Simulation summary

With r2SCANh, we obtain for Y7Cu16TaO32 (No. 5) a volume per atom of 10.6 A^3/atom.
Calculations on wurtzite MgTe with r2SCAN+rVV10 yield an enthalpy of formation of -1.03 eV per atom. When MgTe (P63mc) is measured, the formation enthalpy is -208 kJ/mol (powder, tabulated experimental enthalpy).
Calculations on Pd12Cu6Al (No. 148) with r2SCAN meta-GGA yield an enthalpy of formation of -0.19 eV per atom.
Calculations on GaAl2P3 (No. 9) with HSE06 hybrid DFT yield a computed E_gap of 2.29 eV.
Calculations on CaIrO3 (No. 11) with r2SCAN meta-GGA (remark: with most of the surface rearranged) yield a weighted surface energy of the Wulff shape of 1.43 J/m^2, a percentage area of the main crystallographic form in the equilibrium habit of 14 %, an ECS flatness of 1.15, a degree of elongation of the equilibrium particle shape of 1.01, a particle sphericity from the Wulff construction of 0.95 and an E_form (5 nm NP) of -1.726 eV per atom.
Calculations on a (110)-oriented YRhTe surface (No. 216) with the study of a molecule's splitting in DFT (r2SCAN, on a path from the gas that only a learned potential relaxed) (remark: on (110)) yield a r2SCAN H2(g) dissociative chemisorption barrier of 0 eV.
With r2SCAN meta-GGA, we obtain for V3Mn4Al (Im-3m) an enthalpy of formation of -0.30 eV per atom.
With r2SCAN meta-GGA, we obtain for Mn2AsTe (I-42d) a net spin moment of 2.25 μB/atom.
Calculations on CoV2O4 (Fd-3m) with r2SCAN meta-GGA yield an enthalpy of formation of -2.26 eV per atom.
Calculations on Ni3Pb2Sn (P-3m1) with r2SCAN meta-GGA yield a density of 9.81 g/cc, a ΔE vs. competing phases of 105 meV atom⁻¹, a cohesive energy (E_coh) of 3.79 eV per atom and a DOS(E_F) of 0.61 per eV per atom.
With r2SCAN meta-GGA, we obtain for Ru2Ta3O10 (P42/mnm) an enthalpy of formation of -2.42 eV per atom.
Calculations on the (110) surface of Cd2ZnBeTe4 (I-4) with r2SCAN meta-GGA yield a surface formation energy of 0.31 J/m^2.
With HSE06 hybrid DFT, we obtain for NH4ZnF3 (P-4m2) a computed minimum direct energy gap of 7.44 eV and a density of 3.29 g/cc.
Calculations on Cs3GeTe3 (No. 15) (ISPIN = 1) with r2SCAN+rVV10 yield an enthalpy of formation of -1.01 eV per atom.
Calculations on ZrP2Se6 (No. 146) with optB86b-vdW yield a volume per atom of 27.0 A^3/atom.
With HSE06 hybrid DFT, we obtain for perovskite NaCoF3 a maximum on-site magnetic moment of 2.65 μ_B, a μ_0M_s of 0.00 T and an E(lowest non-FM order) − E(FM) of -40 meV per magnetic atom. In experiments on NaCoF3 (Pnma), the ordered moment is 2.89 μB (for Co, 4 K, powder neutron diffraction).
With r2SCAN meta-GGA, we obtain for Nb3MoMnBeSi2 (No. 12) a net spin moment of 0.00 μB/atom.
With r2SCAN meta-GGA, we obtain for a (112)-oriented CrTi2N3 surface (No. 129) a surface formation energy of 1.90 J/m^2.
With r2SCAN+U, we obtain for Y2NiCrO6 (No. 14) a compression modulus of 192 GPa.
Calculations on Nb10ZnAl4 (P2/m) with r2SCAN meta-GGA yield an average energy of a set of vacancies of 2.78 eV.
Calculations on CuHg2Be2InTe6 (No. 5) with r2SCAN+rVV10 yield a compression modulus of 51 GPa.
Calculations on Mg3Zn12AlOF31 (No. 8) with r2SCAN+rVV10 yield an energy gain upon hole self-trapping of 1.49 eV.
With r2SCAN+rVV10, we obtain for Ga2P2HCl (P21/m) a volume per atom of 20.0 A^3/atom.
Calculations on LaTh2ON3 (R-3m) with r2SCAN+rVV10 yield a net spin moment of 0.00 μB/atom.